Relaxed structures from a DFT study of interstitial Na in Si2ON2 (Cmc21)

They can include metastable forms and reference structures, such as a clean host or a free molecule. Learned potentials proposed many of the starting structures, and made any amorphous part.

A periodic cell (N32NaO16Si32, charge -1), relaxed in r2SCAN with forces of up to 0.17 eV/Å left:
81
Lattice="8.8846 -5.5009 0 -8.8846 -5.5009 0 0 -5.5009 -9.712" pbc="T T T"
O 0.062 -9.87 -9.662
O -0.01 -15.399 -9.575
O 4.47 -12.682 -9.511
O -4.423 -12.471 -9.364
N 2.47 -14.445 -8.981
N -6.926 -11.703 -8.993
N -1.915 -11.698 -8.999
N 2.005 -11.685 -8.975
N 6.932 -11.678 -8.983
N -2.422 -8.944 -8.988
N -2.412 -14.399 -8.944
N 2.461 -8.905 -8.937
Si -1.551 -11.83 -7.323
Si 1.61 -11.834 -7.306
Si -6.008 -9.091 -7.314
Si -2.841 -9.091 -7.317
Si 2.892 -9.076 -7.302
Si 6.054 -9.071 -7.309
Si -1.562 -6.337 -7.316
Si 1.593 -6.342 -7.323
O 0.03 -12.145 -7.09
O -4.425 -9.412 -7.119
O 4.474 -9.392 -7.074
O 0.015 -6.662 -7.08
N 2.511 -13.086 -6.554
N -6.93 -10.331 -6.552
N -1.922 -10.326 -6.554
N 6.968 -10.325 -6.551
N -2.483 -7.579 -6.565
N -2.461 -13.07 -6.543
N 1.982 -10.328 -6.547
N 2.519 -7.571 -6.543
Si 1.588 -10.188 -4.881
Si -1.578 -10.144 -4.859
Si -6.003 -7.458 -4.865
Si -2.86 -7.466 -4.875
Si 2.894 -7.434 -4.879
Si 6.052 -7.423 -4.88
Si -1.557 -4.709 -4.884
Si 1.633 -4.667 -4.863
O -4.431 -7.082 -4.682
O 0.019 -9.865 -4.646
O 4.473 -7.138 -4.627
O 0.023 -4.382 -4.578
N -1.923 -11.686 -4.131
N 1.969 -11.688 -4.125
N -6.408 -8.921 -4.091
N -2.488 -8.934 -4.111
N 2.513 -8.943 -4.128
N 6.436 -8.939 -4.123
N -1.934 -6.203 -4.134
N 1.985 -6.194 -4.129
Si 2.876 -9.087 -2.458
Si -1.571 -6.383 -2.461
Si 1.635 -6.309 -2.452
Si 7.295 -6.271 -2.454
Si -2.865 -3.59 -2.462
Si -3.252 -9.11 -2.386
Si -7.251 -6.337 -2.45
Si 3.335 -3.621 -2.376
Na 0.205 -3.429 -2.387
O 0.013 -12.138 -2.227
O 4.455 -9.406 -2.216
O 0.038 -6.579 -2.22
N -2.057 -10.317 -1.709
N 1.971 -10.325 -1.702
N -6.348 -7.588 -1.712
N -2.535 -7.567 -1.717
N 2.508 -7.586 -1.697
N 6.45 -7.595 -1.705
N -1.904 -4.817 -1.732
N 2.092 -4.82 -1.715
O 4.463 -3.702 -1.03
Si 7.276 -4.662 -0.06
Si 2.886 -7.45 -0.026
Si -2.907 -7.448 -0.046
Si -7.313 -4.702 -0.032
Si -1.537 -4.708 -0.042
Si 1.679 -4.681 -0.047
Si -2.83 -1.94 -0.03
Si 2.944 -1.948 -0.04

A periodic cell (N64NaO32Si64, charge -1), relaxed in r2SCAN:
161
Lattice="-8.8846 0 9.712 8.8846 0 9.712 -8.8846 11.0019 0" pbc="T T T"
N -6.449 7.6 0.811
Si -2.87 1.924 2.426
Si -1.583 4.68 2.417
Si -6.016 7.434 2.447
Si -7.312 10.166 2.416
O -4.438 7.111 2.687
O -8.888 9.849 2.673
N -1.945 0.685 3.18
N 1.94 0.679 3.179
N -2.506 3.436 3.181
N -6.935 6.181 3.198
N -6.387 8.942 3.204
Si -1.583 0.815 4.86
Si 1.562 0.822 4.851
Si -6.023 3.584 4.86
Si -2.879 3.573 4.853
Si -7.332 6.328 4.862
Si -1.574 6.314 4.855
Si -6.023 9.08 4.872
O -0.009 1.154 5.096
O -4.449 3.911 5.105
O -8.897 6.648 5.104
O -4.444 9.393 5.134
N -6.388 2.074 5.61
N -2.505 2.068 5.608
N 2.495 2.058 5.606
N -6.957 4.816 5.616
N -1.947 4.809 5.611
N -6.394 7.565 5.618
N -2.479 7.574 5.623
N -10.842 10.318 5.605
N -6.955 10.319 5.618
Si -6.021 1.937 7.285
Si -2.864 1.918 7.284
Si 2.867 1.905 7.279
Si -7.347 4.678 7.287
Si -1.554 4.665 7.277
Si 1.638 4.698 7.285
Si -6.038 7.426 7.29
Si -2.897 7.426 7.284
Si -10.505 10.131 7.286
Si -7.347 10.168 7.288
Si -12.159 7.397 7.365
Na 0.207 7.57 7.354
O -4.444 1.633 7.532
O 4.443 1.574 7.518
O -8.924 4.392 7.539
O 0.036 4.432 7.522
O -4.457 7.108 7.54
O -8.914 9.836 7.531
N -6.938 0.693 8.039
N -1.945 0.678 8.028
N 1.93 0.675 8.039
N -6.411 3.44 8.041
N -2.471 3.433 8.039
N 2.504 3.414 8.038
N -10.956 6.194 8.025
N -6.947 6.18 8.039
N -1.928 6.199 8.019
N 2.065 6.189 8.023
N -11.48 8.95 8.024
N -6.402 8.935 8.042
N -2.46 8.924 8.043
O -13.331 7.261 8.714
Si -7.301 0.814 9.717
Si -1.585 0.807 9.703
Si 1.559 0.822 9.713
Si 7.322 0.834 9.719
Si -11.757 3.582 9.708
Si -6.02 3.584 9.711
Si -2.862 3.576 9.71
Si 2.869 3.568 9.713
Si -10.519 6.349 9.674
Si -7.343 6.328 9.707
Si -1.555 6.32 9.709
Si 1.658 6.326 9.694
Si -14.849 9.055 9.709
Si -11.822 9.06 9.699
Si -6.025 9.07 9.714
Si -2.857 9.073 9.722
O 0.039 6.653 9.797
O -4.438 3.911 9.937
O -8.92 6.624 9.901
O -4.439 9.371 9.937
O -0.011 1.146 9.957
O -8.876 1.155 9.953
O 4.438 3.866 9.967
O -13.338 9.523 10.107
N -6.38 2.07 10.462
N -2.5 2.067 10.46
N 2.483 2.064 10.468
N 6.396 2.071 10.467
N -10.853 4.831 10.467
N -6.946 4.823 10.47
N -1.93 4.821 10.465
N 1.959 4.817 10.475
N -11.326 7.61 10.513
N -6.415 7.566 10.469
N -2.465 7.564 10.471
N -15.836 10.305 10.456
N -10.835 10.308 10.453
N -6.937 10.319 10.47
N -1.942 10.323 10.466
Si -6.017 1.918 12.136
Si -2.868 1.921 12.133
Si 2.865 1.921 12.139
Si -7.321 4.674 12.143
Si 1.58 4.679 12.146
Si -11.747 7.438 12.145
Si -6.027 7.424 12.143
Si -10.464 10.169 12.12
Si -7.312 10.168 12.145
Si -1.578 10.17 12.148
Si -1.568 4.682 12.151
Si -2.867 7.422 12.152
O -4.448 7.091 12.349
O -4.442 1.605 12.386
O 4.44 1.598 12.374
O -8.895 4.347 12.38
O 0.006 4.351 12.375
O -8.889 9.854 12.383
N -1.944 0.68 12.888
N 1.942 0.682 12.895
N -6.392 3.428 12.89
N -2.493 3.431 12.888
N 2.499 3.43 12.898
N -10.824 6.186 12.905
N -6.956 6.182 12.9
N -1.94 6.185 12.902
N -11.383 8.943 12.915
N -6.392 8.931 12.896
N -2.509 8.937 12.89
Si -1.568 0.833 14.557
Si 1.578 0.824 14.57
Si -6.013 3.568 14.561
Si -2.861 3.581 14.564
Si -7.269 6.347 14.591
Si -1.609 6.368 14.605
Si -6.02 9.05 14.587
Si -2.882 9.048 14.585
Si -11.756 9.087 14.576
O 0.003 1.153 14.81
O -4.439 3.879 14.798
O -4.453 9.435 14.769
O -8.883 6.63 14.879
N -2.495 2.065 15.318
N -6.922 4.811 15.314
N -1.951 4.82 15.314
N -2.521 7.578 15.346
N -10.824 10.327 15.328
N -6.932 10.328 15.324
N -6.428 7.591 15.364
Si -2.871 1.929 16.991
Si -1.624 4.723 16.999
Si -10.451 10.199 16.996
Si -7.245 10.173 17.002
Si -5.562 7.386 17.084
O -8.863 9.833 17.219
N -2.51 3.431 17.746
N -6.348 8.925 17.746
N -1.934 0.691 17.754

A periodic cell (N32NaO16Si32, charge -3), relaxed in r2SCAN with forces of up to 0.29 eV/Å left:
81
Lattice="8.8846 -5.5009 0 -8.8846 -5.5009 0 0 -5.5009 -9.712" pbc="T T T"
Si 1.137 -15.753 -9.676
Si 2.803 -12.988 -9.707
O -4.413 -12.74 -9.516
O 4.407 -12.724 -9.494
O -0.01 -9.898 -9.507
N -2.273 -14.44 -8.984
N -6.923 -11.693 -8.989
N -1.992 -11.66 -8.997
N 1.983 -11.652 -8.961
N 6.968 -11.67 -9.018
N -2.465 -8.9 -9.006
N 2.464 -8.911 -8.982
N 2.222 -14.415 -8.924
O 0.183 -4.982 -8.022
Si 6.047 -9.094 -7.364
Si -1.406 -6.265 -7.369
Si 1.366 -6.206 -7.362
Si -1.629 -11.754 -7.328
Si 1.601 -11.747 -7.298
Si -6.07 -9.077 -7.316
Si -2.878 -8.985 -7.348
Si 2.853 -8.983 -7.314
O -4.47 -9.287 -7.2
O 4.454 -9.327 -7.176
O -0.017 -12.022 -7.118
Na -0.008 -14.221 -6.776
O -0.02 -6.981 -6.808
N -2.418 -13.087 -6.562
N -2.026 -10.275 -6.566
N -2.526 -7.489 -6.598
N 2.476 -7.502 -6.56
N 2.376 -13.073 -6.514
N 1.993 -10.273 -6.529
N 6.896 -10.326 -6.521
N -6.807 -10.344 -6.444
Si -1.606 -10.156 -4.881
Si -2.922 -7.41 -4.931
Si 2.871 -7.42 -4.899
Si 6.059 -7.402 -4.869
Si -1.621 -4.703 -4.861
Si 1.552 -10.14 -4.849
Si -6.108 -7.372 -4.826
Si 1.629 -4.699 -4.826
O -0.001 -4.436 -4.761
O -0.032 -9.758 -4.727
O -4.504 -7.074 -4.69
O 4.466 -7.112 -4.688
N -1.897 -11.67 -4.159
N -2.566 -8.919 -4.157
N 1.861 -11.638 -4.1
N -6.429 -8.903 -4.089
N 2.481 -8.909 -4.095
N 6.382 -8.935 -4.125
N -2 -6.194 -4.113
N 1.99 -6.185 -4.067
O -0.016 -2.131 -2.894
Si -2.888 -9.124 -2.461
Si 7.681 -6.445 -2.47
Si -1.604 -6.334 -2.453
Si 2.787 -9.151 -2.388
Si -7.741 -6.409 -2.412
Si 1.582 -6.335 -2.418
Si -2.886 -3.531 -2.443
Si 2.806 -3.506 -2.416
O 4.417 -9.358 -2.211
O -4.492 -9.306 -2.204
O -0.015 -6.607 -2.233
N -1.996 -10.367 -1.77
N 1.842 -10.341 -1.655
N -2.476 -7.594 -1.709
N 2.445 -7.591 -1.66
N -6.496 -7.53 -1.678
N 6.43 -7.547 -1.712
N -1.986 -4.823 -1.709
N 1.95 -4.82 -1.68
Si -1.283 -10.229 -0.185
Si -2.859 -1.878 -0.065
Si -2.822 -7.486 -0.037
Si -1.594 -4.656 -0.049
Si 1.581 -4.655 -0.018
Si 2.849 -1.889 -0.047

A periodic cell (N32NaO16Si32, charge -3), relaxed in r2SCAN with forces of up to 0.25 eV/Å left:
81
Lattice="8.8846 -5.5009 0 -8.8846 -5.5009 0 0 -5.5009 -9.712" pbc="T T T"
Si 2.888 -12.955 -9.682
Si -7.306 -10.22 -9.676
O 0.045 -9.923 -9.646
O -0.016 -15.373 -9.547
O 4.488 -12.688 -9.486
O -4.456 -12.214 -9.193
N -1.925 -11.795 -9.071
N -2.474 -14.449 -8.96
N -6.938 -11.73 -8.979
N 6.979 -11.708 -9.04
N -2.435 -8.996 -9.045
N 2.479 -14.448 -8.917
N 2.021 -11.701 -8.901
N 2.393 -8.92 -8.85
Si -1.558 -11.897 -7.407
Si -2.814 -9.122 -7.368
Si -1.504 -6.349 -7.375
Si 2.852 -9.11 -7.252
Si 6.023 -9.109 -7.328
Si 1.645 -6.353 -7.324
Si 1.626 -11.896 -7.223
Si -5.997 -9.061 -7.232
O 0.018 -12.188 -7.095
O -4.394 -9.367 -7.094
O 0.058 -6.618 -7.067
O 4.448 -9.417 -7.048
N -2.471 -13.11 -6.564
N -1.923 -10.386 -6.619
N 6.964 -10.359 -6.58
N -2.335 -7.64 -6.649
N -6.869 -10.369 -6.521
N 1.958 -10.361 -6.486
N 2.5 -7.601 -6.494
N -6.387 -7.613 -6.43
O -4.313 -6.794 -5.152
Si -2.824 -7.408 -5.002
Si -1.601 -10.18 -4.936
Si 6.03 -7.458 -4.909
Si -1.533 -4.726 -4.913
Si 1.648 -4.709 -4.851
Si 1.571 -10.226 -4.83
Si 2.862 -7.462 -4.839
O -0.02 -9.893 -4.638
Si -5.772 -7.436 -4.623
O 4.455 -7.202 -4.619
O 0.036 -4.37 -4.617
N -2.547 -8.929 -4.257
N -1.987 -11.686 -4.16
N -1.854 -6.236 -4.171
N 1.978 -11.685 -4.054
N -6.383 -8.989 -4.102
N 2.468 -8.956 -4.079
N 6.436 -8.968 -4.148
N 1.98 -6.221 -4.085
Si -3.209 -9.078 -2.594
Si -5.443 -8.709 -2.571
Si -1.534 -6.414 -2.481
Si 7.231 -6.263 -2.478
Si -2.867 -3.624 -2.485
Si 2.859 -9.096 -2.416
Si -7.314 -6.305 -2.398
Si 1.685 -6.272 -2.383
O -0.061 -12.083 -2.267
Na 0.295 -3.419 -2.321
O 4.449 -9.439 -2.239
O 0.069 -6.588 -2.208
N -2.508 -7.604 -1.779
N -1.898 -4.844 -1.766
N -2.081 -10.299 -1.732
N 6.413 -7.61 -1.738
N 1.943 -10.304 -1.645
N -6.584 -7.595 -1.62
N 2.53 -7.596 -1.648
N 2.146 -4.828 -1.64
O -4.55 -8.589 -0.745
Si -3.157 -7.565 -0.147
Si -1.544 -4.796 -0.065
Si 7.276 -4.652 -0.088
Si -2.823 -1.973 -0.051
Si 1.686 -4.7 -0.016
Si 3.039 -2.035 -0.047

A periodic cell (N32NaO16Si32, charge -1), relaxed in HSE06 with forces of up to 0.26 eV/Å left:
81
Lattice="8.8846 -5.5009 0 -8.8846 -5.5009 0 0 -5.5009 -9.712" pbc="T T T"
O 0.064 -9.874 -9.663
O -0.012 -15.403 -9.578
O 4.47 -12.689 -9.517
O -4.423 -12.478 -9.369
N 2.468 -14.443 -8.978
N -6.924 -11.703 -8.995
N -1.917 -11.699 -9
N 2.005 -11.682 -8.975
N 6.932 -11.676 -8.983
N -2.419 -8.942 -8.984
N -2.408 -14.398 -8.938
N 2.457 -8.905 -8.934
Si -1.55 -11.83 -7.324
Si 1.61 -11.836 -7.307
Si -6.008 -9.09 -7.311
Si -2.841 -9.09 -7.314
Si 2.893 -9.078 -7.299
Si 6.053 -9.074 -7.305
Si -1.562 -6.338 -7.317
Si 1.592 -6.342 -7.325
O 0.03 -12.139 -7.093
O -4.425 -9.405 -7.122
O 4.473 -9.387 -7.071
O 0.014 -6.656 -7.084
N -6.926 -10.335 -6.554
N -1.927 -10.331 -6.553
N -2.48 -7.579 -6.562
N -2.455 -13.073 -6.542
N 2.508 -13.087 -6.55
N 1.984 -10.333 -6.545
N 6.967 -10.329 -6.547
N 2.513 -7.573 -6.542
Si 1.587 -10.186 -4.88
Si -1.58 -10.141 -4.86
Si -6.002 -7.464 -4.862
Si -2.86 -7.473 -4.872
Si 2.893 -7.432 -4.879
Si 6.051 -7.423 -4.881
Si -1.556 -4.708 -4.88
Si 1.636 -4.663 -4.867
O 0.017 -9.872 -4.652
O -4.431 -7.092 -4.684
O 4.472 -7.143 -4.633
O 0.025 -4.386 -4.586
N -1.928 -11.681 -4.13
N 1.974 -11.686 -4.129
N -6.407 -8.924 -4.084
N -2.489 -8.936 -4.103
N 2.508 -8.938 -4.126
N 6.44 -8.935 -4.12
N -1.939 -6.202 -4.136
N 1.99 -6.187 -4.127
Si 2.875 -9.087 -2.458
Si -1.57 -6.38 -2.464
Si -7.251 -6.334 -2.454
Si 1.634 -6.31 -2.451
Si 7.295 -6.274 -2.454
Si -2.865 -3.592 -2.461
Si -3.245 -9.103 -2.376
Si 3.331 -3.611 -2.367
Na 0.203 -3.426 -2.389
O 0.014 -12.135 -2.236
O 4.455 -9.4 -2.222
O 0.037 -6.576 -2.227
N -2.054 -10.32 -1.712
N 1.973 -10.327 -1.699
N -6.352 -7.581 -1.709
N -2.532 -7.56 -1.715
N 2.507 -7.588 -1.695
N 6.452 -7.598 -1.703
N -1.905 -4.818 -1.727
N 2.09 -4.819 -1.721
O 4.464 -3.706 -1.04
Si 1.68 -4.681 -0.052
Si 7.274 -4.661 -0.063
Si -2.906 -7.452 -0.046
Si 2.885 -7.449 -0.025
Si -7.315 -4.701 -0.031
Si -1.536 -4.707 -0.038
Si 2.944 -1.95 -0.04
Si -2.83 -1.94 -0.029

A periodic cell (N32NaO16Si32, charge -1), relaxed in DD-RSH-CAM with forces of up to 0.15 eV/Å left:
81
Lattice="8.8846 -5.5009 0 -8.8846 -5.5009 0 0 -5.5009 -9.712" pbc="T T T"
O 0.064 -9.916 -9.672
O -0.014 -15.458 -9.593
O 4.468 -12.748 -9.557
O -4.421 -12.525 -9.391
N 2.437 -14.436 -8.967
N -6.904 -11.696 -8.98
N -1.933 -11.691 -8.986
N 2.036 -11.676 -8.965
N 6.896 -11.673 -8.968
N -2.394 -8.937 -8.971
N -2.396 -14.4 -8.937
N 2.451 -8.906 -8.933
Si -1.549 -11.817 -7.317
Si 1.614 -11.821 -7.305
Si -6.012 -9.078 -7.31
Si -2.841 -9.079 -7.311
Si 2.894 -9.066 -7.299
Si 6.054 -9.062 -7.304
Si -1.568 -6.327 -7.311
Si 1.591 -6.328 -7.317
O -4.427 -9.336 -7.154
O 0.033 -12.065 -7.123
O 4.474 -9.319 -7.093
O 0.012 -6.586 -7.111
N -2.417 -13.079 -6.531
N 2.471 -13.09 -6.542
N -6.892 -10.337 -6.539
N -1.967 -10.336 -6.539
N 2.02 -10.333 -6.535
N 6.931 -10.332 -6.536
N -2.444 -7.587 -6.549
N 2.476 -7.578 -6.533
Si -1.581 -10.154 -4.856
Si 1.592 -10.196 -4.879
Si -6.006 -7.47 -4.863
Si -2.856 -7.479 -4.869
Si 2.888 -7.442 -4.878
Si 6.055 -7.434 -4.877
Si -1.56 -4.716 -4.877
Si 1.634 -4.671 -4.861
O 0.017 -9.944 -4.69
O -4.431 -7.157 -4.726
O 4.472 -7.212 -4.678
O 0.023 -4.443 -4.613
N -1.961 -11.679 -4.115
N 2.013 -11.677 -4.113
N -6.447 -8.912 -4.079
N -2.448 -8.927 -4.094
N 2.469 -8.93 -4.112
N 6.475 -8.929 -4.104
N -1.976 -6.192 -4.118
N 2.021 -6.183 -4.115
Si 2.868 -9.075 -2.454
Si -1.579 -6.372 -2.457
Si 1.626 -6.3 -2.45
Si 7.305 -6.272 -2.45
Si -2.861 -3.578 -2.456
Si -3.238 -9.105 -2.377
Si -7.241 -6.332 -2.449
Si 3.33 -3.611 -2.369
Na 0.21 -3.424 -2.396
O 0.026 -12.117 -2.27
O 4.452 -9.331 -2.26
O 0.028 -6.527 -2.262
N -2.054 -10.327 -1.701
N 1.998 -10.332 -1.685
N -6.357 -7.587 -1.696
N -2.515 -7.57 -1.7
N 2.467 -7.59 -1.683
N 6.486 -7.601 -1.687
N -1.934 -4.82 -1.712
N 2.091 -4.819 -1.71
O 4.471 -3.719 -1.081
Si 7.274 -4.673 -0.056
Si -2.895 -7.453 -0.037
Si 2.881 -7.456 -0.024
Si -7.316 -4.707 -0.026
Si -1.534 -4.711 -0.033
Si 1.678 -4.685 -0.047
Si 2.938 -1.95 -0.031
Si -2.83 -1.948 -0.025
